First-principles data

1. AgLiS (Cmme, No. 67): DFT-PBEsol average electronic part of the relative permittivity 5.973, mean long-wavelength refractive index 2.444
2. ZrAu3NaSe4 (P-43m, No. 215): PET-OMat-S+D3(BJ) (machine-learned potential) compression modulus 43 GPa
3. RhZr3 (Pm-3n, No. 223): hybrid DFT (HSE06) (remark: without LO-TO splitting) top zone-centre optical mode 235 cm⁻¹
4. CuNa2As (Cmcm, No. 63), +2% [001] uniaxial strain, lateral dimensions fixed: DFT (r2SCAN) calculated VBM–CBM gap 0.82 eV
5. normal spinel magnesium aluminium oxide, ε_[110] = +1%, uniaxial: DFT (r2SCAN) ρ_calc 3.560 g cm⁻³, mean nearest-neighbor separation 1.917 Å, minimum first-shell coordination distance d_min of O 1.912 Å, maximum first-shell bond length around oxygen 1.947 Å, mean transverse strain ε_trans -0.266 %; vs measured: unstrained MgAl2O4 (Fd-3m): density = 3.6 g/cm³
6. magnesium germanium nitride (P3m1, No. 156), ε_[0001] = -2%, uniaxial: PET-MAD-S 1.6 (machine-learned potential) strain energy 4.532 meV/atom, uniaxial stress (+ tensile, − compressive) -5.936 GPa
7. CdZn4Se4Te (R3m), at 0.5 GPa: r2SCANh+SOC mean atomic volume 24.7 Å^3/atom
8. RhCdAuZn3 (I4/mmm): PET-OMat-S (machine-learned potential) VRH shear modulus G 28.22 GPa, Young's modulus E in the Hill approximation 77.18 GPa, maximum zone-centre vibrational frequency of the computational cell 222.8 cm⁻¹, excess enthalpy over a mechanical mixture of P4/mmm RhAu2Zn3 and P4/mmm RhCd2Zn3 -15.01 meV/atom, Poisson's ratio (Hill) 0.368, polycrystalline longitudinal sound velocity 3.582 km/s
9. zinc telluride, ε_[110] = -1.2%, uniaxial: hybrid DFT (HSE06) calculated VBM–CBM gap 2.20 eV; vs measured: unstrained ZnTe (zinc blende, F-43m): band gap = 2.25 eV
10. Ni4N (Pm-3m), +2.4% biaxial strain in the (001) plane: MS-B86bl strain energy 11.65 meV/atom, mean biaxial stress (tension positive) 8.360 GPa
11. Cd2YAsO6 (R3, No. 146): SevenNet-0 (machine-learned potential) formation energy from the elements -1.77 eV atom⁻¹
12. In2Au2Sb (P-3m1, No. 164): PET-OMAD-S (machine-learned potential) lowest Γ-point phonon frequency excluding acoustic modes (imaginary reported as negative) 54.41 cm⁻¹
13. Li2TlAsO4 (I-42m): DFT (r2SCAN) ρ_calc 5.561 g cm⁻³, mean nearest-neighbor separation 1.928 Å, lattice constant a 5.358 Å, unit cell dimension c 7.430 Å
14. CSi3 (P3m1, No. 156): SevenNet-l3i5 (machine-learned potential) (remark: doubtful: it relaxed to a cell whose proportions differ from the given one's by over 8%) mean atomic volume 14.4 Å^3/atom
15. RhLaAsO (P4/nmm, No. 129): MACE-MPA-0 (machine-learned potential) lowest Γ-point phonon frequency excluding acoustic modes (imaginary reported as negative) 58.13 cm⁻¹
16. tetragonal PbTiO3 (P4mm), -2% uniaxial strain along [100]: PET-OMAD-S (machine-learned potential) mean atomic volume 12.8 Å^3/atom; vs measured: unstrained PbTiO3 (P4mm): volume = 12.63 Å³/atom (diffraction)
17. AuRbCs3I2Cl (Pm, No. 6): SevenNet-l3i5 (machine-learned potential) mean atomic volume 51.4 Å^3/atom
18. chalcopyrite ZnSnAs2 (I-42d), +1% biaxial strain in the (001) plane: PET-MAD-S 1.6 (machine-learned potential) (remark: without LO-TO splitting) top zone-centre optical mode 231 cm⁻¹
19. IrZr2 (I4/mmm, No. 139): DFT-PBEsol formation energy from the elements -0.60 eV atom⁻¹
20. Ba2MgSe2I2 (I4/mmm): SevenNet-0 (machine-learned potential) mean atomic volume 35.7 Å^3/atom
21. Ga6InAs7 (R3m, No. 160), same cell size and shape as InGa6P7: hybrid DFT (HSE06) calculated VBM–CBM gap 1.49 eV
22. SbAsO4 (I41md), on the lattice of RuAsO4: DFT-PBEsol lowest Γ-point phonon frequency excluding acoustic modes (imaginary reported as negative) -182.5 cm⁻¹
23. Al5GaN5Sb (R3, No. 146): PET-OMAD-S (machine-learned potential) VRH shear modulus G 73.01 GPa, Young's modulus E in the Hill approximation 186.4 GPa, elastic stiffness constant C11 255.5 GPa, elastic stiffness constant C12 99.94 GPa, elastic stiffness constant C13 71.47 GPa, elastic stiffness constant C33 258.0 GPa
24. AlGaY2N4 (P3m1, No. 156): DFT-PBEsol formation energy from the elements -1.15 eV atom⁻¹
25. Au3Cr (Pm-3m, No. 221): DFT-PBEsol net magnetization 1.14 Bohr magnetons per atom
26. Ta2SiP (P4mm, No. 99): r2SCAN+D3(BJ)-ATM (ρλ)_ab 10.46 10⁻¹⁶ Ω m², ρ0λ along c 29.98 10⁻¹⁶ Ω m²
27. AlInN2 (P3m1, No. 156), +1.5% [0001] uniaxial strain, lateral dimensions fixed: DFT-PBEsol strain energy 2.588 meV/atom, uniaxial stress (+ tensile, − compressive) 4.616 GPa
28. InAuSe2 (P1, No. 1): DFT (r2SCAN) ρ_calc 7.102 g cm⁻³, mean nearest-neighbor separation 2.506 Å, lattice constant a 4.382 Å, b 7.005 Å, unit cell dimension c 7.242 Å, mean bond length at the Se site for 3-fold coordination 2.590 Å
29. InLaF6 (Fm-3m, No. 225), (001) in-plane biaxial strain of -1%: PET-MAD-S 1.6 (machine-learned potential) mean atomic volume 21.1 Å^3/atom
30. GaAuZr4 (I422, No. 97): DFT-PBEsol mean atomic volume 20.1 Å^3/atom
31. La4Pd3O8 (I4/mmm): DFT (r2SCAN) N(E) within ~0.4 eV of EF 0.147 states/eV per atom
32. Zn2HgS2Se (Imm2, No. 44): DFT (r2SCAN) formation energy from the elements -0.69 eV atom⁻¹